DFT results

Compound & Space group & Theory & Mean atomic volume [A^3/atom] & experiment \\
\hline
Zr₃₆Ge₁₇BiN₁₈ & P6̄m2 & r2SCAN meta-GGA & 16.0 & - \\
BaNb₂O₆ & Pmma & r2SCANh & 14.0 & BaNb2O6 (P21/c): volume = 13.86 Å³/atom (diffraction) \\
stannite-type Ag₂ZnSnS₄ & - & HSE06 hybrid DFT & 23.2 & - \\
ordered Ga₁.₅Al₀.₅O₃ & Cm & HSE06 hybrid DFT & 10.2 & - \\
YMgCu10 & Pmmm & r2SCAN meta-GGA & 14.1 & - \\
InVO4 & I41/amd & r2SCAN meta-GGA & 12.2 & InVO4 (Cmcm): volume = 13.53 Å³/atom (diffraction) \\
La₂Ni₄AgGe₃ & P4̄m2 & r2SCAN meta-GGA & 17.4 & - \\
Ca₅Al₂Sb₆ & Pbam & r2SCAN meta-GGA & 29.3 & - \\
GeSeS & I2₁2₁2₁ & r2SCAN meta-GGA & 26.3 & - \\
Lu2FeCo2 & Immm & r2SCAN meta-GGA & 16.9 & - \\
Al₁₅Ge₁₆VO₄₈ & P312 & r2SCAN meta-GGA & 11.7 & - \\
L12 Pt₃In & - & r2SCAN meta-GGA & 16.2 & volume = 15.86 Å³/atom (diffraction) \\
Sr2CuF6 & Cmce & r2SCAN+U & 14.9 & volume = 14.88 Å³/atom (diffraction) \\
Ca(SH)I & P6₃mc & r2SCAN+rVV10 & 27.0 & - \\
FeVTe₂ & P3̄m1 & r2SCAN meta-GGA & 22.5 & - \\
Mo31O45(TeO3) & R3 & r2SCAN+U & 12.1 & - \\
Ca₂Mg₃Al & R3̄m & r2SCAN+rVV10 & 26.0 & - \\
EuOs₂P₂ & I4/mmm & r2SCAN meta-GGA & 17.7 & - \\
Cu₃Sn & P6₃/mmc & r2SCAN meta-GGA & 14.1 & Cu3Sn (Cmcm): volume = 14.29 Å³/atom (293 K, diffraction) \\
SrMg₂Ag₄ & I4/mmm & DFT (PBEsol) & 20.6 & - \\
ZrTiPd & Amm2 & r2SCAN meta-GGA & 18.1 & - \\
IrGa₃ & P6₃/mmc & r2SCAN meta-GGA & 15.9 & - \\
Zr₄MnCu & P4/mcc & r2SCAN meta-GGA & 19.5 & - \\
defect chalcopyrite CdIn₂Se₄ & - & r2SCAN+rVV10 & 28.6 & - \\
NdZnIn & P6₃/mmc & r2SCAN meta-GGA & 24.4 & - \\
Ra4CoO6 & R-3c & r2SCAN meta-GGA & 18.2 & - \\
LiUO₂(BO₃) & P2₁/c & r2SCAN+rVV10 & 12.4 & volume = 12.58 Å³/atom (diffraction) \\
LuTa₃O₉ & P2₁/m & HSEsol & 11.3 & - \\
BaZn2(AsO4)2 & P21/c & r2SCAN+rVV10 & 13.0 & - \\
Cs₃IrF₇ & P4/mbm & r2SCAN meta-GGA & 20.5 & - \\
Na₁₆Pt₇TiH₁₆F₆₄ & C2/m & r2SCAN meta-GGA & 11.4 & - \\
Ce₂Cu₂Zn & C2/m & r2SCAN meta-GGA & 20.8 & - \\